First-principles data

Formula & Symmetry & Case & experiment & Functional & Remark & Result \\
\hline
orthorhombic MgHg4SeTe4 & Imm2 & under 1 GPa pressure & - & GGA-PBEsol & without LO-TO splitting & maximum zone-center phonon frequency (no LO-TO splitting) 276 1/cm \\
hexagonal CoAl2 & P-62m & - & - & mTASK & - & average DOS within approximately ±0.2 eV of the Fermi level 0.289 states/eV per atom \\
AuSiP2 & P-4m2 & - & - & GGA-PBEsol & - & bulk resistivity at room temperature 54.9 micro-ohm cm \\
tetragonal TaNbCo2Si2 & P-4m2 & biaxial ε_∥ = +0.75%, (001) plane & - & HSE & doubtful: the step to a band edge, which was taken from another method's bands, may not hold here & theoretical min. direct gap 2.015 eV \\
Ag2InAlTe2Se2 & P1 & - & - & HSE & - & lowest ω_opt(Γ) (< 0 if imaginary) 32.24 1/cm \\
rhombohedral Ca2Zn3S4Te & R3m & - & - & HSE & - & theoretical min. direct gap 1.117 eV \\
CuIn & P63/mmc & +1.5% uniaxial strain along [1-100] & - & r²SCAN & - & volume per atom 18.6 A^3/atom \\
rhombohedral CaIn2SnO6 & R3 & under 9 GPa pressure & - & HISS & - & theoretical min. direct gap 4.905 eV \\
tetragonal Sc3ZrCu2 & P4/mmm & - & - & GGA-PBEsol & - & E_form -0.18 eV/atom \\
trigonal Sc5FeSe6 & P-31m & - & - & HSE & not the ground state & theoretical E_g 0.00 eV \\
KBiSTe & R3m & - & - & LDA & - & electron band mass 0.15 m_0 \\
rhombohedral Ga4AlP3As2 & R3m & in the unit cell of In4AlP3As2 & - & SCAN+rVV10 & doubtful: the gap is so narrow that the bands may be crossed or inverted & theoretical E_g 0.14 eV \\
MgCd2Zn2S5 & Imm2 & - & - & r²SCAN & - & volume per atom 22.4 A^3/atom \\
cubic Sc6Al2CO & Fm-3m & - & - & HSEsol & - & Poisson's ratio (Hill) 0.181; longitudinal wave speed c_L in a polycrystal 8.286 km/s; transverse sound velocity v_t of the polycrystalline aggregate 5.171 km/s; θ_D from elastic constants 659.8 K \\
monoclinic Ti8LiPtCu2 & C2/m & - & - & optB86b-vdW & - & average DOS within approximately ±0.4 eV of the Fermi level 0.820 states/eV per atom \\
cubic NiAlAs & F-43m & - & - & PET-OMat-S (machine-learned potential) & - & shear modulus (VRH average) 31.25 GPa; isotropic Young's modulus in the Voigt–Reuss–Hill (VRH) scheme 86.05 GPa; C11 151.2 GPa; C12 98.74 GPa; C44 35.15 GPa; Poisson's ratio (Hill) 0.377 \\
27R-SiC & R3m & -1% uniaxial strain along [0001] & unstrained SiC (3C, F-43m): smallest direct gap 6.0 eV (298 K) & DD-r2SCANH & - & theoretical min. direct gap 4.578 eV \\
hexagonal InGaO3 & - & sheared by +2.25% between the [0001] and [11-20] axes & - & r²SCAN & - & lowest ω_opt(Γ) (< 0 if imaginary) 86.50 1/cm; mean electronic dielectric constant ε_∞ 4.096; directionally averaged long-wavelength refractive index 2.024 \\
rhombohedral BaCaTe2 & R-3m & - & - & GGA-PBEsol & - & volume per atom 36.3 A^3/atom \\
rhombohedral ScBi2InO6 & R3 & - & - & GGA-PBEsol & - & mean electronic dielectric constant ε_∞ 6.077; directionally averaged long-wavelength refractive index 2.465; optical birefringence (extraordinary minus ordinary) -0.096 \\
tetragonal Sr2GeAl7 & P-4m2 & - & - & GGA-PBEsol & doubtful: the k-mesh, or the interpolation on it, may be too coarse & lowest ω_opt(Γ) (< 0 if imaginary) 28.56 1/cm \\
rhombohedral Li2MgZnN2 & R3m & sheared by +3% between the [11-20] and [1-100] axes & - & r²SCAN & - & average nearest-neighbor distance ⟨d_NN⟩ 2.083 angstrom; shortest Zn–neighbor distance in the first coordination shell 2.097 angstrom; distance from Zn to its farthest first-shell neighbor 2.443 angstrom \\
fluorite-type SrCl2 & Fm-3m & +1.2% biaxial strain in the (111) plane & - & GGA-PBEsol & - & E(ε) − E(0) 0.939 meV per atom; average in-plane stress (tensile positive) 0.528 GPa \\
trigonal In2GaAs2Sb & P-3m1 & sheared by +1.12% between the [0001] and [1-100] axes & - & GGA-PBEsol & doubtful: differences from other cells or methods may come from unequal k-meshes, smearings or other settings & orientationally averaged unscreened plasma frequency 6.162 eV; ρ × λ (directional average) 12.73 10⁻¹⁶ Ω m² \\
rhombohedral ScPdCuNi3 & R3m & - & - & GGA-PBEsol & - & B_0 179 GPa \\
Nb & Im-3m & -0.75% uniaxial strain along [001] & unstrained Nb (Im-3m): plasma energy 7.21 eV (from infrared Drude fit, optical), plasma energy 7.91 eV (from infrared Drude fit, optical), product of resistivity and mean free path 3.7 10⁻¹⁶ Ω m² (the empirical constant of Goodman and Kuhn) & vdW-DF2 & - & average DOS within approximately ±0.2 eV of the Fermi level 1.713 states/eV per atom; mean Fermi velocity ⟨v_F⟩ 5.034 10⁵ m/s; orientationally averaged unscreened plasma frequency 8.616 eV; in-plane Drude plasma frequency 8.586 eV; c-axis Drude plasma frequency 8.676 eV; ρ × λ (directional average) 4.107 10⁻¹⁶ Ω m² \\
tetragonal CoNiCu2 & I-4m2 & - & - & r²SCAN & - & lowest ω_opt(Γ) (< 0 if imaginary) 183.3 1/cm \\
orthorhombic RuB2 & - & (010)-plane biaxial strain: +1%, cell clamped out of plane & unstrained RuB2 (Pmmn): band gap 0 eV (a metal, no gap) & optB86b-vdW & - & theoretical E_g 0.00 eV \\
MgLaPt2Al2 & P-3m1 & - & - & HSE & - & average DOS within approximately ±0.2 eV of the Fermi level 0.492 states/eV per atom \\
YAlO3 & Imma & -2% uniaxial strain along [100] & unstrained YAlO3 (P63/mmc): volume 12.34 Å³/atom (diffraction) & SCAN+rVV10 & - & volume per atom 9.9 A^3/atom \\
trigonal VSnS3Se & P3m1 & - & - & rVV10+SOC & - & net spin moment 0.17 Bohr magnetons per atom \\
cubic HfZn7 & Fm-3m & - & - & HSE & - & average DOS within approximately ±0.2 eV of the Fermi level 0.433 states/eV per atom \\